Simulation summary

## orthorhombic OsB2 in Pmmn, C substituting for B, 1 in 16
DFT-PBE results
lattice constant a: 2.881 Å
b-axis length: 4.682 Å
length of lattice vector c: 4.108 Å
average distance from the dopant site to its 3 nearest neighbors: 1.812 Å
volume change per atom: -0.375 %

## PtSnSe₄ in P2/m
PBE+D3(BJ) results
lattice constant a: 5.354 Å
b-axis length: 3.823 Å
length of lattice vector c: 6.589 Å
density: 7.754 g/cm^3
average nearest-neighbor distance ⟨dNN⟩: 2.567 Å
lattice parameter β (conventional cell): 90.94 deg

## Ir₃WO₈ in Immm
DFT-PBE results
lattice constant a: 6.313 Å
b-axis length: 6.473 Å
length of lattice vector c: 6.552 Å

## PdPt₃GeSi₃ in Pm
DFT-r2SCAN results
lattice constant a: 5.651 Å
b-axis length: 3.599 Å
length of lattice vector c: 6.046 Å

## Cu₂BaPAs in I4mm
DFT-PBEsol results
lattice constant a: 4.088 Å
length of lattice vector c: 11.56 Å
density: 6.369 g/cm^3
average nearest-neighbor distance ⟨dNN⟩: 2.556 Å
smallest interatomic separation: 2.336 Å

## Ni3Fe in Pmmn
DFT-PBE results
lattice constant a: 4.062 Å
b-axis length: 5.022 Å
length of lattice vector c: 4.355 Å
density: 8.670 g/cm^3
average nearest-neighbor distance ⟨dNN⟩: 2.489 Å
smallest interatomic separation: 2.486 Å

## Al₂GaB₂N₅ in R3m, Si at the Ga position, 1 of 4 replaced
DFT-PBEsol results
lattice constant a: 2.907 Å
length of lattice vector c: 35.72 Å
average distance from the dopant site to its 4 nearest neighbors: 1.745 Å
volume change per atom: -1.083 %

## Zr₂CSn MAX phase
DFT-r2SCAN results
lattice constant a: 3.382 Å
length of lattice vector c: 14.61 Å
experimental value: a = 3.358 Å (powder)

## TaSiC₂ in P3m1, Sb at the Si position (site 3 of 3), 1 of 9 replaced
DFT (LDA) results
lattice constant a: 3.205 Å
length of lattice vector c: 16.49 Å
average distance from the dopant site to its 4 nearest neighbors: 2.120 Å
volume change per atom: 2.064 %

## Ti₃HfO₈ in Amm2
DFT-PBEsol results
lattice constant a: 3.731 Å
b-axis length: 6.226 Å
length of lattice vector c: 11.44 Å

## NiLaBP in P4/nmm
DFT-PBEsol results
lattice constant a: 4.031 Å
length of lattice vector c: 7.875 Å
density: 6.212 g/cm^3
average nearest-neighbor distance ⟨dNN⟩: 2.219 Å
smallest interatomic separation: 1.937 Å

## YLaO₂I₂ in Imma
PBE+D3(BJ) results
lattice constant a: 5.693 Å
b-axis length: 5.708 Å
length of lattice vector c: 18.21 Å
density: 5.766 g/cm^3
average nearest-neighbor distance ⟨dNN⟩: 2.643 Å
average layer-to-layer distance: 9.104 Å

## MgZnO2 in P3m1
DFT-PBEsol results
lattice constant a: 3.264 Å
length of lattice vector c: 10.29 Å
density: 4.258 g/cm^3
average nearest-neighbor distance ⟨dNN⟩: 1.973 Å
smallest interatomic separation: 1.962 Å

## MoVB₄ in Pmmm, Nb at the vanadium position, 1 of 4 replaced
DFT-PBEsol results
lattice constant a: 3.035 Å
b-axis length: 3.137 Å
length of lattice vector c: 5.261 Å
average distance from the dopant site to its 12 nearest neighbors: 2.378 Å
volume change per atom: 2.177 %

## Ga₃K₂ in I4/mmm
DFT (LDA) results
lattice constant a: 5.972 Å
length of lattice vector c: 14.19 Å
density: 3.772 g/cm^3
average nearest-neighbor distance ⟨dNN⟩: 2.804 Å
mean nearest-neighbour (NN) separation for potassium: 3.231 Å
experimental value: a = 6.138, c = 14.815 Å (X-ray diffraction)

## Zn₂MgS₃ in P3m1
DFT-PBEsol results
lattice constant a: 3.850 Å
length of lattice vector c: 9.478 Å